Simulation summary

When boron (space group No. 58) is calculated with r2SCAN, the theoretical E_gap is 1.61 eV. In experiments on it, the band gap is 2.1 eV (near-infrared and optical absorption edge).
We ran r2SCAN on AcPt3 (space group No. 221) and found that its magnetic moment is 0.00 Bohr magnetons per atom.
When Co4Rh (space group No. 11) is calculated with r2SCAN, the maximum local magnetic moment is 2.02 μ_B, the magnetic polarization J is 1.67 T, the absolute spin polarisation at the Fermi level is 65 % and the E(lowest non-FM order) − E(FM) is 111 meV per magnetic atom.
When Li4CaP2 (space group No. 166) is calculated with r2SCAN, the density is 1.86 g/cm3, the E_compound − E_competing phases is 5 meV per atom and the atomisation energy per atom is 3.14 eV atom⁻¹.